NaLiLa2Hf4O12 (P1) by DFT-PBEsol -> calculated E$_{g}$^dir 3.853 eV
Hf3TiO8 (P-4m2) by DFT-PBE -> calculated E$_{g}$^dir 2.401 eV
O6 Pb2 Sn1 Zr1 (Fm-3m) by DFT-HSE06 -> calculated E$_{g}$^dir 3.663 eV
Ca1 Ga4 O7 (C2/c), -3% [001] uniaxial strain, lateral dimensions fixed by HSE06@PBE -> calculated E$_{g}$^dir 4.207 eV
Pb2 S1 Se1 (R-3m) by DFT-HSE06 -> calculated E$_{g}$^dir 0.891 eV; vs experiment: PbS0.5Se0.5 (alloy, Fm-3m): band gap = 0.33 eV (300 K)
CsO (P-62m) by HSE06@PBE -> calculated E$_{g}$^dir 3.808 eV
O4 Ru1 (C2/c), under biaxial strain of -0.75% in the (100) plane by HSEsol -> calculated E$_{g}$^dir 3.539 eV
Zn2Al2O5 (P63/mmc) by DFT (LDA) -> calculated E$_{g}$^dir 2.277 eV